Calculated properties

MgSc2S4 (Fd-3m)
functional: HSE
theoretical band-gap energy: 2.62 eV
measured: band gap 3.0 eV (powder, 300 K, optical)

AlZnAsSe (Pmm2), (112)-oriented surface
functional: r²SCAN
E_surf: 0.61 J/m^2